First-principles data

* WCrS4 (space group #187): rev-vdW-DF2 V/N 17.0 Å3/atom
* Hf2ZrSe6 (space group P-3m1), +2.4% biaxial strain in the (0001) plane: PBE+D3(BJ) V/N 25.2 Å3/atom
* Ni (space group #225): PBE V/N 10.8 Å3/atom; vs measured: volume = 10.94 Å³/atom (diffraction)
* LiMgH2 (space group #123), under 10 GPa: LDA V/N 9.3 Å3/atom
* HfTiO4 (space group P-4m2), at 3 GPa: PBEsol V/N 10.1 Å3/atom
* ZrTaTi2Si4 (space group Pmmm): PBEsol V/N 15.3 Å3/atom
* cubic CsPbBr3 (space group #221), (111) plane strained biaxially by +1.5%: PBEsol V/N 40.7 Å3/atom; vs measured: unstrained CsPbBr3 (Pm-3m): volume = 40.45 Å³/atom (diffraction)
* TaSiAs (space group #129), (001) plane strained biaxially by +0.5%: PBEsol V/N 16.0 Å3/atom; vs measured: unstrained TaSiAs (P4/nmm): volume = 16.03 Å³/atom (diffraction)
* MgCo7O8 (space group #156), +1.5% [0001] uniaxial strain: MACE-MPA-0 (machine-learned potential) (remark: not the ground state) V/N 12.5 Å3/atom
* NaAuCl2 (space group Amm2): PBEsol V/N 21.5 Å3/atom
* TaMo2CrN4 (space group P3m1), at 3 GPa: MACE-MPA-0 (machine-learned potential) V/N 9.9 Å3/atom
* Sn2PbSi (space group #156): PET-MAD-S 1.6 (machine-learned potential) V/N 32.6 Å3/atom